Calculated properties

crystal  symmetry  system  method  remark  result  expt.
Fe2CoNi  R-3m  -  PET-OMat-S (machine-learned potential)  -  single-crystal elastic constant C44 45.36 GPa; ν (Hill average) 0.369; longitudinal wave velocity of the polycrystalline aggregate 5.215 km/s; transverse sound velocity v$_t$ of the polycrystalline aggregate 2.377 km/s; Θ$_D$ (elastic) 356.1 K  -
CaSrSn$_2$O$_6$  P4/mmm  pressurized to 4 GPa  rigid-ion Morse (force field)  -  atomic volume 12.9 Å³ per atom  -
Al$_7$PAs$_6$  Imm2  biaxial ε$_∥$ = -1%, (001) plane  GFN1-xTB (tight binding)  -  atomic volume 21.4 Å³ per atom  -
Ga$_2$InBAs$_4$  Pm  -  GGA-PBEsol  -  calculated density 5.462 g/cm3; average nearest-neighbor distance ⟨d$_{NN}$⟩ 2.293 Å; a 6.509 Å; length of lattice vector b 3.881 Å; c 6.797 Å; cell angle beta (conventional cell) 90.12 deg  -
In$_5$GaP$_6$  P31m  -  PET-OMat-S (machine-learned potential)  -  atomic volume 25.4 Å³ per atom  -
DyYN$_2$  P4/mmm  -  MACE-MPA-0 (machine-learned potential)  -  lowest ω$_{opt}$(Γ) (< 0 if imaginary) 133.3 cm^-1  -
GaAs (gallium(III) arsenide)  -  -  PBE+D3  -  incompressibility 64 GPa  bulk modulus 75.4 GPa (zincblende)
Co$_3$Ni$_5$Ge$_2$Si$_2$  P3m1  at the lattice parameters of Pt$_3$Ni$_5$Ge$_2$Si$_2$  GGA-PBE  -  average DOS within approximately ±0.4 eV of the Fermi level 0.819 states/eV per atom  -
MnVP$_2$  Pmn2$_1$  uniaxially strained by -3% along [100]  GGA-PBEsol  -  a 2.980 Å; length of lattice vector b 5.320 Å; c 5.972 Å; calculated density 5.886 g/cm3; average nearest-neighbor distance ⟨d$_{NN}$⟩ 2.304 Å; minimum first-shell distance around V 2.297 Å  -
RhCoAs  Pnma  -  WC  -  average DOS within approximately ±0.4 eV of the Fermi level 0.848 states/eV per atom; spin polarization P close to the Fermi level -21.04 %; highest spin moment of any atom 0.352 μB  -
B$_2$NP  Pmm2  pressurized to 0.5 GPa  PBE+D3(BJ)  -  calculated direct gap E$_g$,dir 1.071 eV  -
GeSiCSn  R3m  +1% uniaxial strain along [0001]  LDA  -  average DOS within approximately ±0.2 eV of the Fermi level 0.040 states/eV per atom; elastic strain energy 1.281 meV atom⁻¹; tension-positive uniaxial stress 2.256 GPa  -
Na$_3$Y$_3$Se$_5$S  Cm  pressurized to 2 GPa  CHGNet 0.3.0 (machine-learned potential)  -  atomic volume 24.2 Å³ per atom  -
orthorhombic PtSi  Pnma  -  GGA-PBEsol  -  atomic volume 14.9 Å³ per atom  volume 14.95 Å³/atom (diffraction)
Ag$_5$As  R32  biaxial ε$_∥$ = -0.8%, (0001) plane  GGA-PBEsol  -  a 4.992 Å; c 14.03 Å; calculated density 10.10 g/cm3; average nearest-neighbor distance ⟨d$_{NN}$⟩ 2.863 Å; minimum first-shell distance around As 2.871 Å; distance from arsenic to the furthest atom in its first coordination sphere 2.882 Å  -
Bi$_4$NO$_4$Cl  C2/m  -  GGA-PBEsol  -  atomic volume 17.5 Å³ per atom  -
CaCu$_5$  P6/mmm  -  CHGNet 0.3.0 (machine-learned potential)  -  polycrystalline shear modulus in the Voigt-Reuss-Hill approximation 31.58 GPa; Young's modulus (Voigt–Reuss–Hill average) 84.38 GPa; single-crystal elastic constant C11 123.8 GPa; single-crystal elastic constant C12 62.06 GPa; single-crystal elastic constant C13 65.52 GPa; single-crystal elastic constant C33 140.4 GPa  -
ordered Cd$_{0.5}$Zn$_{0.5}$F$_2$  Cmmm  pressurized to 3 GPa  HSE06@PBE  -  calculated direct gap E$_g$,dir 5.345 eV  -
B1 lanthanum monoantimonide  -  -  GGA-PBE  without LO-TO splitting  highest Γ-point phonon frequency 117 cm^-1  -
Mg2SO  P4/mmm  -0.5% biaxial strain in the (001) plane  GGA-PBE  -  atomic volume 14.0 Å³ per atom  -
GaGeSiO6  P2  -  MACE-MPA-0 (machine-learned potential)  -  atomic volume 16.7 Å³ per atom  -
SnGe$_4$SeTe$_4$  Cm  -  GLLB-SC  -  electron band mass 0.26 m_e  -
KBaZrNbO$_6$  F$\bar{4}$3m  at the lattice parameters of KBaTiNbO$_6$  HSE  -  calculated direct gap E$_g$,dir 3.900 eV  -
BaPbSn2O6  P4/mmm  -  GGA-PBE  -  lowest ω$_{opt}$(Γ) (< 0 if imaginary) -81.39 cm^-1  -